Calculated properties

DFT (LDA) run on ordered Hf0.5Zr0.5Cl4 (space group P2, no. 3) (remark: doubtful) finished: m_h* (harmonic average over directions) = 1.387 m₀
MACE-MPA-0 (machine-learned potential) run on Bi2O3 (space group R-3c, no. 167) finished: formation energy from the elements = -1.37 eV atom⁻¹; vs experimental value: Bi2O3 (P21/c): formation enthalpy -1.19 eV/atom
PET-MAD-S 1.6 (machine-learned potential) run on ZnSnN2(100) surface (space group Pca21, no. 29), 8.9 Å film finished: E_surf = 1.36 J m-2
HSE06@PBE run on antifluorite K2Te(111) surface, 19.0 Å film finished: ionization energy = 4.04 eV
DFT (LDA) run on LiCa3MgB3N6 (space group R-3m) (remark: doubtful: it includes the strain energy of another functional's geometry) finished: formation energy from the elements = -1.28 eV atom⁻¹
DFT-r2SCAN run on TaMoC2(11-20) surface (space group P-6m2, no. 187), 8.9 Å film finished: work function φ = 4.08 eV
DFT-PBEsol run on ordered Ge0.125Si0.875 (space group Amm2, no. 38), arsenic replacing germanium (As_{Ge}), 1 in 4 finished: cell parameter a = 3.868 Å, b-axis lattice constant = 7.724 Å, c = 10.91 Å, average nearest-neighbor distance at the 4-coordinate dopant site = 2.425 Å, per-atom volume change ΔV/V_0 = -0.356 %
PET-OMat-S (machine-learned potential) run on orthorhombic PtSi(001) surface (space group Pnma, no. 62), 12.0 Å film finished: E_surf = 1.38 J m-2
DFT-PBEsol run on ordered Ga0.25Al0.75N (space group P3m1, no. 156) finished: atomic volume = 10.7 Å³ per atom
HSE06@PBE run on ordered W0.5Mo0.5SSe (space group Cm, no. 8) finished: theoretical energy band gap = 1.24 eV; vs experimental value: W0.5Mo0.5SSe (alloy, P63/mmc): optical gap 1.74 eV (nanostructure, UV-Vis absorbance)
EAM (force field) run on MgCuAg (space group Imma, no. 74) finished: elastic Debye temperature θ_D = 271.5 K
DFT-PBE run on Ta2NbC3(001) surface (space group I4/mmm, no. 139), 20.2 Å film finished: E_surf = 1.42 J m-2